DFT results

According to hybrid DFT (HSE06), lutetium orthotantalate (LuTaO<sub>4</sub>) (Cmc2<sub>1</sub>) has an average electron effective mass of 1.57 m_0. At the PET-OMAD-S (machine-learned potential) level, hcp elemental barium (P6<sub>3</sub>/mmc) (hexagonal close-packed starting structure) shows a bulk modulus K of 7 GPa. Experimentally, Ba (Im-3m) has a bulk modulus of 10.3 GPa (300 K). According to DFT (r2SCAN), MoNiGe (Imma) has a formation energy of -0.13 eV/atom. At the DFT (PBEsol) level, ZrNbTi<sub>2</sub>N<sub>4</sub> (Pmm2) shows a bulk modulus K of 293 GPa. At the LDA+U+SOC level, LaMo<sub>5</sub> (P4/mmm) shows a calculated VBM–CBM gap of 0.00 eV. At the DFT (PBEsol) level, GaAl<sub>3</sub>N<sub>3</sub>P (Amm2) (P = 15 GPa) shows a calculated VBM–CBM gap of 0.00 eV. According to DFT (PBEsol), MoCo8 (I4/mmm) has a lowest zone-center optical phonon frequency (negative if imaginary) of 160.7 1/cm. At the SevenNet-l3i5 (machine-learned potential) level, LiZrRhSn (F-43m) shows a bulk modulus K of 130 GPa. At the r2SCAN+SOC level, Hf2VRh9 (P-3m1) shows a calculated VBM–CBM gap of 0.00 eV. According to DFT (r2SCAN), SrCu<sub>2</sub>Zn (R-3m) has a lowest zone-center optical phonon frequency (negative if imaginary) of 67.94 1/cm, a basal-plane resistivity due to electron-phonon scattering at 300 K of 7.965 μΩ·cm, a phonon-limited electrical resistivity ρ<sub>c</sub> at 300 K of 35.02 μΩ·cm, an electron-phonon coupling strength λ of 0.377 and a mean free path of electrons at 300 K of 11.03 nm. According to PET-MAD-S 1.6 (machine-learned potential), silver indium ditelluride (AgInTe<sub>2</sub>) (I-42m) has a mean atomic volume of 34.3 Å^3/atom. Experimentally, AgInTe2 (I-42d) has a volume of 33.02 Å³/atom (diffraction). According to hybrid DFT (HSE06), In<sub>5</sub>Ga<sub>2</sub>N<sub>7</sub> (I-4m2) has a calculated lowest direct bandgap of 0.953 eV and a hole effective mass m<sub>h</sub>* harmonically averaged over directions of 0.226 m_0.